rhombohedral Hf₄Cr₃C₂N₅ in R3m, #160 by DFT (LDA) → magnetization M 0.47 μB per atom
RuO2 in P42/mnm, +1% biaxial strain in the (110) plane, other dimensions held by DFT (r2SCAN) → DOS near EF (about ±0.2 eV) 0.518 states/eV per atom, mean in-plane stress σ∥ (positive = tensile) 7.176 GPa
orthorhombic TiRhPtCu in Pmmm, #47, at a pressure of 6 GPa by LDA+SOC → DOS near EF (about ±0.2 eV) 0.205 states/eV per atom, Fermi-surface average of vF 4.209 10⁵ m/s
cubic ReNiSn in F4̄3m, #216, with the lattice vectors of MnNiSn by DFT (PBEsol) → mean NN distance 2.506 Å, average of the 4 shortest interatomic distances from the Re site 2.506 Å
tetragonal Sc₂FeIn in P4/mmm, #123 by DFT (r2SCAN) → E_form -0.26 eV/atom
rhombohedral Sc₆TeO₁₂ in R3̄, #148 by MACE-MPA-0 (machine-learned potential) → E_form -3.21 eV/atom
monoclinic Mg₂SbN₃ in C2/c, #15 by revM06 → calculated bandgap energy 4.54 eV
orthorhombic Mn₂CuAl₅ in Amm2, #38 by AM05 → magnetization M 0.51 μB per atom
tetragonal LuSbO₄ in I4₁/a, #88 by r²SCAN+D3(BJ) → calculated direct gap Eg,dir 3.091 eV
tetragonal TiZnIn₂ in P4/mmm, #123 by hybrid DFT (HSE06) → Debye temperature from elastic constants 329.7 K
rhombohedral RbZn₄P₃ in R3̄m, #166, with the lattice vectors of KZn₄P₃ by DFT (PBEsol) → elastic stiffness constant C33 101.1 GPa, elastic stiffness constant C44 31.19 GPa, Poisson's ratio (Hill) 0.259, longitudinal sound velocity vl (polycrystalline) 4.923 km s⁻¹, speed of sound (shear waves, polycrystal) 2.807 km s⁻¹, Debye temperature from elastic constants 345.3 K
orthorhombic W in Cccm, #66 by LDA (VWN) → DOS near EF (about ±0.2 eV) 0.995 states/eV per atom
orthorhombic Pd₅In in Cmmm, #65, shear strain of +2.4% between the [010] and [100] directions by DFT (PBEsol) → DOS near EF (about ±0.2 eV) 0.911 states/eV per atom, strain energy 2.395 meV/atom, σ_shear 2.089 GPa
trigonal TaWSi₃C₅ in P3m1, #156 by hybrid DFT (HSE06) (remark: doubtful: it includes the strain energy of another functional's geometry) → E_form 0.04 eV/atom
hexagonal VPd₃ in P6₃/mmc, #194 by DFT (r2SCAN) → E_form -0.29 eV/atom
rhombohedral Nb₂Co₃NiSi₆ in R3m, #160 by DFT (r2SCAN) → DOS near EF (about ±0.4 eV) 0.345 states/eV per atom
tetragonal Co₃Pt₅ in P4/mmm, #123 by EAM (force field) → bulk elastic modulus 252 GPa
orthorhombic Sr₄Ni₃P in Pmm2, #25 by PET-OMat-S (machine-learned potential) → modulus of rigidity (Hill average) 16.99 GPa, Young's modulus (Voigt–Reuss–Hill average) 43.23 GPa, Poisson's ratio (Hill) 0.272, longitudinal sound velocity vl (polycrystalline) 3.494 km s⁻¹, speed of sound (shear waves, polycrystal) 1.955 km s⁻¹, Debye temperature from elastic constants 218.6 K
rhombohedral RbK₂Cu₃Sb₂ in R3̄m, #166, with the lattice vectors of RbK₂Cu₃As₂ by hybrid DFT (HSE06) → mean NN distance 2.869 Å, average of the 3 shortest interatomic distances from the Sb site 2.496 Å
monoclinic MgSnP₂O₈ in C2/m, #12 by DFT (r2SCAN) → electron effective mass 0.57 m₀
orthorhombic Au₃In₂ in Fddd, #70 by PET-MAD-S 1.6 (machine-learned potential) → total energy with respect to the P3̄m1 structure 72.00 meV/atom
rhombohedral Pb₆CdSTe₆ in R3m, #160 by GFN1-xTB (tight binding) → volume 29.0 Å3/atom
tetragonal GeSe₂ in I4̄2d, #122 by hybrid DFT (HSE06) → unit-cell parameter a 6.010 Å, length of lattice vector c 9.523 Å, mass density 4.452 g cm⁻³, mean NN distance 2.369 Å, minimum distance from Se to its nearest neighbors 2.369 Å, longest Se–neighbour distance in the first coordination sphere 2.369 Å [experimental value: a = 5.731, c = 9.691 Å (powder X-ray diffraction); GeSe2 (layered, α-GeS2 type, P21/c): density 4.39 g/cm³]
orthorhombic BaRu₂Ga₅ in Immm, #71 by hybrid DFT (HSE06) → E_form -0.41 eV/atom